Within PBE+U, FeHfNb2O8 (iron hafnium niobium oxide) (space group P2) is found to have a V/N of 12.2 A^3/atom.

Within PET-OMat-S (machine-learned potential), AlAs (aluminum arsenide) (space group Pa-3) is found to have a V/N of 21.6 A^3/atom. Measurements on AlAs (F-43m) find a volume of 22.67 Å³/atom (diffraction).

Within MACE-MPA-0 (machine-learned potential), ordered Ta0.25Nb0.75P (space group Pm) is found to have a V/N of 16.9 A^3/atom.

the Au-Cu-In-Sn compound Au3Cu3In2Sn (space group P3m1) was studied in SevenNet-0 (machine-learned potential) (remark: doubtful: it relaxed to a cell whose proportions differ from the given one's by over 8%), where its V/N equals 19.8 A^3/atom.

Within PBE, B2 NiAl (space group Pm-3m) is found to have a V/N of 12.1 A^3/atom. In experiments on it, the volume is 11.96 Å³/atom (diffraction).

Within PET-MAD-S 1.6 (machine-learned potential), SiO2 (space group P1) (+2% isotropic strain within the (001) plane) is found to have a V/N of 17.4 A^3/atom. As measured, unstrained SiO2 (P1) has a volume of 14.74 Å³/atom (diffraction).

NaAuTe (sodium gold telluride) (space group P63/mmc) was studied in PBE, where its V/N equals 27.7 A^3/atom. Experimentally, NaAuTe (P63/mmc) has a volume of 25.54 Å³/atom (diffraction).

Within PBE, PbSc2TiO6 (lead scandium titanium oxide) (space group R32) (6 GPa) is found to have a V/N of 12.5 A^3/atom.

Within r2SCAN, B3PAs2 (space group Imm2) is found to have a V/N of 13.0 A^3/atom.

SnGe2SiO8 (space group C2/m) (-3% isotropic strain within the (001) plane) was studied in MACE-MPA-0 (machine-learned potential), where its V/N equals 9.6 A^3/atom.

Within PBEsol, NiSi (space group Pmmn) (-2.4% uniaxial strain along [010]) is found to have a V/N of 11.3 A^3/atom. As measured, unstrained NiSi (Pnma) has a volume of 12.10 Å³/atom (diffraction).

the Ca-Ga compound CaGa2 (space group P63/mmc) was studied in PBE, where its V/N equals 21.8 A^3/atom.

In2Ga3AlAs6 (indium gallium aluminum arsenide) (space group Cm) was studied in PBEsol, where its V/N equals 24.4 A^3/atom.

the W-Ti compound WTi3 (space group R-3m) was studied in PBEsol, where its V/N equals 15.9 A^3/atom.

Within rev-vdW-DF2, HfSnS3Se (space group Cm) (+2% isotropic strain within the (001) plane) is found to have a V/N of 24.2 A^3/atom.

Within rVV10, trigonal Te (space group P3221) is found to have a V/N of 35.2 A^3/atom. Measurements on Te (P3221) find a volume of 33.94 Å³/atom (diffraction).

Within PBE, GaAl2P3 (space group Imm2) is found to have a V/N of 20.9 A^3/atom.

HfZrTi2O8 (space group C222) was studied in PBE, where its V/N equals 13.0 A^3/atom.

Ga4TeSe2S (space group P3m1) (P3m1 order with 0% unlike pairs) was studied in PET-OMAD-S+D3(BJ) (machine-learned potential), where its V/N equals 23.5 A^3/atom.

Al6AsSb5 (space group Cm) was studied in PBEsol, where its V/N equals 28.2 A^3/atom.

Within MACE-MPA-0 (machine-learned potential), the Au-Cu-Sn compound Au5Cu3Sn8 (space group C2/m) (+0.75% isotropic strain within the (001) plane) is found to have a V/N of 22.3 A^3/atom.

Within PBEsol, cubic antiperovskite La3AlN is found to have a V/N of 25.4 A^3/atom.

Within SevenNet-l3i5 (machine-learned potential), ordered Ta0.5Nb0.5 (space group Cmmm) is found to have a V/N of 18.3 A^3/atom.

Within PBE, ScYN2 (scandium yttrium nitride) (space group P4/mmm) is found to have a V/N of 13.2 A^3/atom.

the Ca-Gd-Cu-Tl compound CaGd2Cu13Tl2 (space group R-3m) was studied in PBE+U, where its V/N equals 16.3 A^3/atom.

B2 MgSc (-2% [110] uniaxial strain) was studied in r2SCAN, where its V/N equals 23.1 A^3/atom.

KCO2 (space group Pbam) was studied in PET-OMat-S (machine-learned potential), where its V/N equals 15.1 A^3/atom. Experiment gives KCO2 (Pbam) a volume of 14.35 Å³/atom (diffraction).

Within PBEsol, Tl2Y2S3O (space group Pm) (+2% isotropic strain within the (001) plane) is found to have a V/N of 24.2 A^3/atom.

Within SevenNet-l3i5 (machine-learned potential), B1 ZnO (-3% isotropic strain within the (110) plane) is found to have a V/N of 9.9 A^3/atom. Experiment gives unstrained ZnO (P63mc) a volume of 11.90 Å³/atom (293 K, diffraction).

Within PBEsol, SnGe2Si3N8 (space group C2/m) (+1.2% [100] uniaxial strain) is found to have a V/N of 9.7 A^3/atom.

ordered MgS0.5Se0.5 (space group R3m) was studied in PBE, where its V/N equals 24.9 A^3/atom.

Within PBE, Ga3Al2PSb4 (space group Imm2) is found to have a V/N of 28.2 A^3/atom.